Calculated properties

Within r²SCAN, tetragonal ordered Cd0.5Hg0.5Te in No. 115 is found to have a calculated band gap of 0.27 eV.

Sc3InN4 in Cmmm (-2.4% biaxial strain in the (001) plane) was studied in PBE, where its calculated band gap equals 0.63 eV.

Within HSEsol, cubic PbMoO3 in No. 221 (at 20 GPa) is found to have a calculated band gap of 0.00 eV.

monoclinic GaB2N2Sb in No. 8 (on the lattice of AlB2N2Sb) was studied in optB86b-vdW, where its calculated band gap equals 0.00 eV.

PbSi2N4 in Pm was studied in PBE0@PBE, where its calculated band gap equals 2.59 eV.

monoclinic Pb2ZnO3 in No. 12 (on the lattice of Sn2ZnO3) was studied in r²SCAN, where its calculated band gap equals 1.68 eV.

orthorhombic PtCu3Al8 in No. 21 was studied in PBEsol, where its calculated band gap equals 0.00 eV.

SnGeO4 in Cmmm (+1.5% biaxial strain in the (001) plane, other dimensions held) was studied in HSE06@PBE, where its calculated band gap equals 2.44 eV.

Within LDA, zinc-blende InAs in No. 216 (+1% biaxial strain in the (001) plane) is found to have a calculated band gap of 0.00 eV. In experiments on unstrained InAs (zinc blende, F-43m), the band gap is 0.36 eV.

Within HSE06@PBE, LiAlW2O8 in P2 (-0.75% biaxial strain in the (100) plane) is found to have a calculated band gap of 4.87 eV.

Within vdW-DF-cx, CuSe2NbO7 in Cmcm is found to have a calculated band gap of 0.23 eV.

In4S3Se3 in P2/m (+3% biaxial strain in the (001) plane) was studied in r2SCAN+D4, where its calculated band gap equals 0.36 eV.

tetragonal PbF2 in No. 136 (at 2.5 GPa) was studied in PBEsol, where its calculated band gap equals 3.53 eV. Experimentally, PbF2 (cubic, Fm-3m) at ambient pressure has a band gap of 5.0 eV.

trigonal Li2CuI3 in No. 164 was studied in HSE06, where its calculated band gap equals 2.67 eV.

Within r²SCAN, wurtzite GaAs in P63mc is found to have a calculated band gap of 0.94 eV. When GaAs (phase not stated) is measured, the band gap is 1.42 eV (298 K, direct, high purity).

orthorhombic AlB3N4 in No. 44 (at 1 GPa) was studied in LDA, where its calculated band gap equals 2.82 eV.

Within HSE06@PBE, SiO2 in C2 (at 2.5 GPa) is found to have a calculated band gap of 7.62 eV. Experimentally, SiO2 (phase not stated) at ambient pressure has a band gap of 9.0 eV (indirect).

Within r²SCAN, cubic CsPbI3 is found to have a calculated band gap of 1.73 eV.

Within SCAN, In5P4As in Cm is found to have a calculated band gap of 0.67 eV.

Within HSE06@PBE, rhombohedral InAlO3 in No. 155 is found to have a calculated band gap of 4.17 eV.

marcasite FeTe2 in Pnnm was studied in r²SCAN, where its calculated band gap equals 0.43 eV. Experiment gives it a band gap of 0.92 eV (thermal gap).

chalcopyrite MgSiP2 was studied in GLLB-SC, where its calculated band gap equals 2.38 eV. When it is measured, the band gap is 2.03 eV (chalcopyrite).

hexagonal Ti3Co3SiGe2 in No. 189 was studied in PBE, where its calculated band gap equals 0.00 eV.

Within HSE06@PBE, cubic perovskite PbSnO3 is found to have a calculated band gap of 3.38 eV. As measured, PbSnO3 (Fd-3m) has a band gap of 2.8 eV (powder, UV-vis diffuse reflectance).